DFT results

When RuTa (P4/mmm) (-1% equibiaxial strain in (110)) is calculated with DFT (PBEsol), the average DOS within approximately ±0.2 eV of the Fermi level is 0.972 states/eV per atom, the mean Fermi velocity ⟨vF⟩ is 4.967 10⁵ m/s, the E_strained − E_unstrained is 2.957 meV atom⁻¹ and the average in-plane normal stress (+ tensile, − compressive) is -3.110 GPa.
When Zr2LaKO6 (P4/mmm) is calculated with SCAN, the effective mass of electrons is 0.58 mₑ.
We ran DFT (PBEsol) on HfN (P63/mmc) and found that its V/N is 11.3 Å³ per atom. When HfN (Fm-3m) is measured, the volume is 11.53 Å³/atom (diffraction).
We ran PET-OMAD-S (machine-learned potential) on Sn2Cd6Se7Te (Pm) and found that its K0 is 59 GPa.
We ran PET-OMat-S (machine-learned potential) on AlGaN2 (Cm) (+2% equibiaxial strain in (100)) and found that its E_strained − E_unstrained is 9.887 meV atom⁻¹ and its average in-plane normal stress (+ tensile, − compressive) is 6.894 GPa.
We ran PBE+rVV10L on Cd5BeS3Se3 (P3m1) (remark: doubtful: it includes the strain energy of another functional's geometry) and found that its ΔEf is -0.60 eV per atom.
When a 2D sheet of Sn2SO (both in-plane lattice constants changed by -1%) is calculated with RPBE (remark: doubtful), the conduction band minimum below the vacuum level is 3.43 eV.
We ran WC on In3La (Pm-3m) and found that its average DOS within approximately ±0.2 eV of the Fermi level is 0.525 states/eV per atom.